Compound, Space group, Case, Functional, Remark, Result, measured
InGaO3, "Cm, #8", "F substituting for O (next to 2 Ga), 1 in 18", LDA, doubtful: it includes the strain energy of another functional's geometry, substitution energy 0.11 eV, -
CoNiAl, "P3m1, #156", -, PBEsol, -, magnetic moment per atom 0.40 μ_B/atom, -
luzonite-type Al0.25Ga0.75As, -, -, MACE-MPA-0 (machine-learned potential), -, bulk modulus B 69 GPa, -
PtNi, "C2/m, #12", -, SCAN, -, average DOS within approximately ±0.4 eV of the Fermi level 0.941 states/eV per atom; spin polarization near E_F -57.22 %; largest atomic spin magnetic moment 1.035 μB, "Ni0.5Pt0.5 (alloy, Fm-3m): ordered moment = 0.28 μB (for Ni, magnetic diffuse neutron scattering)"
CaCdS2O8, "Amm2, #38", -, vdW-DF2, doubtful: it includes the strain energy of another functional's geometry, formation energy per atom -1.65 eV/atom, -
VSe2, P-3m1, -, LDA, -, magnetic moment per atom 0.00 μ_B/atom, -
SrAg2, "Imma, #74", "(110) surface, 8.2 Å film", PBE, -, average DOS within approximately ±0.2 eV of the Fermi level 0.492 states/eV per atom, -
vanadium(III) chloride, "R-3, #148", "2D slab, 2 layers", r2SCAN, -, largest atomic spin magnetic moment 1.863 μB, -
Ti2CN, "R-3m, #166", "neutral C-on-N antisite defect, 28-atom cell, from the pure elements", revPBE, doubtful: it includes the strain energy of another functional's geometry, defect formation enthalpy ΔH_f 1.89 eV, -
C40 NbSi2, P6222, "(0001) surface, 6.6 Å film", revPBE, -, vacuum work function 3.94 eV, NbSi2 (P6222): work function = 4.18 eV (298 K)
SrCu4As2, "R-3m, #166", -, r2SCAN+D3(BJ), -, average DOS within approximately ±0.4 eV of the Fermi level 0.202 states/eV per atom, -
InGaPSb, "P3m1, #156", "neutral vacant P site, 36-atom cell", rSCAN, -, average DOS within approximately ±0.4 eV of the Fermi level 0.181 states/eV per atom, -